DFT results

According to Boltzmann equation in the hybrid HSE06, CaTi₂O₄ in Cmcm (remark: without scattering by spins) has a highest-to-lowest directional ratio of lattice thermal conductivity κ_l at room temperature obtained by solving the BTE with HSE06 of 1.27, a lowest principal lattice thermal conductivity (LTC) at room temperature from an HSE06 phonon BTE calculation of 10.62 W m⁻¹ K⁻¹ and a Tr(κ_ph)/3 at room temperature at the HSE06 level of 11.68 W m⁻¹ K⁻¹. At the r2SCAN level, NbSbO5 in C2/c shows a net spin moment of 0.0 Bohr magnetons per atom. According to phonons alone in r2SCAN, at 300 K, Y₂MgS₃ in P3̄m1 has a r2SCAN electron mean free path at room temperature, including any spin-orbit correction of 5.5 nm and a resistivity due to phonon scattering at room temperature, calculated with the r2SCAN functional and any correction for spin-orbit interaction of 54.78 uOhm cm. According to r2SCAN, the (001) surface plane of PrHg₆ in P4/mmm has a vacuum work function of 3.6 eV. At the r2SCAN+U, with HSE06's ε∞ level, Li₂Cr(CO₃)(PO₄) in P2₁ shows a total (electronic + ionic) dielectric constant of 6. According to r2SCAN, with independent particles, Co₅Si₂B in I4/mcm has an extinction coefficient κ of the film at a wavelength of 248 nm of 1.78 and a refractive index n of the film at 248 nm of 2.50. According to HSE06 with spin-orbit coupling, ThTi₂O₆ (thorium titanate) in C2/c has a calculated bandgap of 4.9 eV. According to r2SCAN, Cr2F5 in C2/c has a volume per atom of 13 Å³/atom. Experiment gives it a volume of 12.87 Å³/atom (diffraction).